6H-B phase of Ba3NiSb2O9: calculated and measured properties

### Lattice constant c
| source | value | notes |
|---|---|---|
| PBE0 | 14.3 Å | calculated |
| LDA | 14.15 Å | calculated |
| r²SCAN | 14.34 Å | calculated |
| RPBE | 14.68 Å | calculated |
| HSE | 14.3 Å | calculated |
| PBE+D3 | 14.4 Å | calculated |
| GGA-PBE | 14.51 Å | calculated |
| HSEsol | 14.17 Å | calculated |
| revPBE+D3 | 14.42 Å | calculated |
| r2SCAN+U | 14.35 Å | calculated |
| GGA-PBEsol | 14.31 Å | calculated |
| PBE+U | 14.53 Å | calculated |
| revPBE | 14.63 Å | calculated |
| r2SCAN0 | 14.23 Å | calculated |
| experiment | 14.392 Å | diffraction |

### Density
| source | value | notes |
|---|---|---|
| r2SCAN+U | 6.81 g/cm³ | calculated |
| experiment | 6.64 g/cm³ | hexagonal elpasolite |

### Volume
| source | value | notes |
|---|---|---|
| r2SCAN0 | 13.65 Å³/atom | calculated |
| B3LYP | 14.39 Å³/atom | calculated |
| GGA-PBE | 14.4 Å³/atom | calculated |
| GGA-PBEsol | 13.76 Å³/atom | calculated |
| r2SCAN+U | 13.95 Å³/atom | calculated |
| LDA | 13.32 Å³/atom | calculated |
| r2SCAN+D3 | 13.77 Å³/atom | calculated |
| BLYP | 15.02 Å³/atom | calculated |
| PBE0 | 13.86 Å³/atom | calculated |
| r2SCAN+D4 | 13.82 Å³/atom | calculated |
| revPBE | 14.76 Å³/atom | calculated |
| r²SCAN | 13.92 Å³/atom | calculated |
| HSE | 13.87 Å³/atom | calculated |
| PBE+D3 | 14.06 Å³/atom | calculated |
| experiment | 14.15 Å³/atom | diffraction |

### Lattice constant a
| source | value | notes |
|---|---|---|
| GGA-PBEsol | 5.772 Å | calculated |
| RPBE | 5.931 Å | calculated |
| GGA-PBE | 5.863 Å | calculated |
| r²SCAN | 5.799 Å | calculated |
| LDA | 5.71 Å | calculated |
| r2SCAN+rVV10 | 5.775 Å | calculated |
| B3LYP | 5.87 Å | calculated |
| PBE+D3 | 5.815 Å | calculated |
| BLYP | 5.948 Å | calculated |
| HSE | 5.796 Å | calculated |
| HSEsol | 5.739 Å | calculated |
| revPBE+D3 | 5.821 Å | calculated |
| r2SCAN+D3 | 5.777 Å | calculated |
| PBE0 | 5.794 Å | calculated |
| experiment | 5.837 Å | diffraction |